1. SbCoO3 [R3]: PBE calculated band gap 0.00 eV
2. Ga2AsSb [P-4m2]: PET-OMat-S (machine-learned potential) bulk modulus 50 GPa
3. AgCu2Sn [Fm-3m], (111) plane strained biaxially by +4.5%: PBE calculated band gap 0.00 eV
4. GaSc2H9 [P-3m1]: PBE density 1.767 g/cm³, mean distance to the nearest neighbour 1.818 Å, lattice constant a 5.301 Å, lattice constant c 6.515 Å, mean distance from the Sc site to its 6 nearest neighbours 1.949 Å
5. Au2Ni3Sn2 [Cm], uniaxial [010] strain of -2.4%, laterally clamped: r2SCAN density of states within about 0.2 eV of the Fermi level 0.600 states/eV per atom
6. sulvanite-type copper tantalum sulfide: GW (G0W0 from PBEsol) calculated band gap 2.75 eV [experimental value: optical gap = 2.7 eV (at an unstated temperature, by optical absorption)]
7. Cs4GaVP4 [I222]: SevenNet-0 (machine-learned potential) formation energy -0.47 eV per atom
8. Rh3Al4 [Cm]: MACE-MPA-0 (machine-learned potential) formation energy -0.77 eV per atom